Computed values

## L11 silver antimony ditelluride
HSE06+D3(BJ) results
calculated band gap: 0.00 eV
measured: AgSbTe2 (alloy, Fm-3m): band gap = 0.3 eV (optical reflectance)

## Si7 Sn1 (space group Cm)
HSE06@PBE results
calculated band gap: 0.65 eV

## C15 ScNi2, +1% biaxial strain in the (001) plane
DFT (r2SCAN) results
calculated band gap: 0.00 eV

## rhombohedral aluminium trifluoride, +2% biaxial strain in the (0001) plane
HSE06@PBE results
calculated band gap: 9.99 eV
measured: unstrained AlF3 (R-3c): band gap = 11.0 eV (approximate value)